Computed values

HSE06 run on Br3CsK2 [P-3m1] (remark: without LO-TO splitting) finished: highest Γ-point phonon frequency = 138 1/cm
GGA-PBEsol run on C3Si2Ti [P3m1] (remark: without LO-TO splitting) finished: highest Γ-point phonon frequency = 816 1/cm
r²SCAN run on GaTa [Cmcm] (remark: without LO-TO splitting) finished: highest Γ-point phonon frequency = 302 1/cm
r²SCAN run on Al2TeSe4 [I4/m], +2% biaxial strain in the (001) plane (remark: without LO-TO splitting) finished: highest Γ-point phonon frequency = 421 1/cm
GGA-PBEsol run on PbTeZr [P4/nmm] (remark: without LO-TO splitting) finished: highest Γ-point phonon frequency = 200 1/cm
GGA-PBEsol run on Ti5Ge [Cmmm], on the lattice of Ti5Sn (remark: without LO-TO splitting) finished: highest Γ-point phonon frequency = 255 1/cm
r²SCAN run on Co2Mo3Ni [P-6m2] (remark: without LO-TO splitting) finished: highest Γ-point phonon frequency = 234 1/cm
HSE06 run on HgMg2Se5Zn2 [R3m] (remark: without LO-TO splitting) finished: highest Γ-point phonon frequency = 322 1/cm
r2SCAN+D3(BJ) run on Bi2In2Se5 [P-3m1] (remark: without LO-TO splitting) finished: highest Γ-point phonon frequency = 173 1/cm
GGA-PBEsol run on periclase (MgO) (remark: without LO-TO splitting) finished: highest Γ-point phonon frequency = 388 1/cm; vs observed: highest zone-centre phonon 396 cm⁻¹ (rocksalt, single crystal, 300 K, infrared spectroscopic ellipsometry)
r²SCAN run on Au2S2Se2SiZn [C2], lattice fixed to that of Ag2ZnSiSe2S2 (remark: without LO-TO splitting) finished: highest Γ-point phonon frequency = 511 1/cm
MACE-MPA-0 (machine-learned potential) run on CTi2 [P-3m1] (remark: without LO-TO splitting) finished: highest Γ-point phonon frequency = 522 1/cm
r²SCAN run on F6GeNi [R-3] (remark: without LO-TO splitting) finished: highest Γ-point phonon frequency = 659 1/cm
optB88-vdW run on AgIn3Sb2Te2 [P-4m2] (remark: without LO-TO splitting) finished: highest Γ-point phonon frequency = 173 1/cm
r²SCAN run on BiS2Ti [P-6m2], lattice fixed to that of TiBiSe2 (remark: without LO-TO splitting) finished: highest Γ-point phonon frequency = 349 1/cm
PET-OMat-S (machine-learned potential) run on GeSc [Cmcm] (remark: without LO-TO splitting) finished: highest Γ-point phonon frequency = 259 1/cm